formula  symmetry  system  theory  V/N [Å³/atom]  experimental value
tetragonal Pb2CGe  P-4m2  -  MACE-MPA-0 (machine-learned potential)  25.0  -
hexagonal LiPt3B  P6/mmm  -  PW91  14.7  LiPt3B (P-62m): volume 13.63 Å³/atom (diffraction)
hexagonal RbBr (rubidium bromide)  P63/mmc  -  revPBE+D3(BJ)  53.2  RbBr (Fm-3m): volume 40.65 Å³/atom (diffraction)
monoclinic TaSbO5  P2/m  under biaxial strain of -2.4% in the (001) plane  PET-MAD-S 1.6 (machine-learned potential)  11.8  -
T′-Pr2CuO4  I4/mmm  at 2.5 GPa  GGA-PBE  13.2  Pr2CuO4 (I4/mmm) at ambient pressure: volume 13.69 Å³/atom (diffraction)
orthorhombic PdSn4  Ccce  -  GGA-PBEsol  23.6  volume 23.55 Å³/atom (diffraction)
tetragonal CuTlSe2  I-42d  under biaxial strain of +1.5% in the (001) plane  GGA-PBEsol  25.4  unstrained CuTlSe2 (I-42d): volume 24.81 Å³/atom (diffraction)
TiW2AlCo8  P3m1  -  EAM (force field)  13.0  -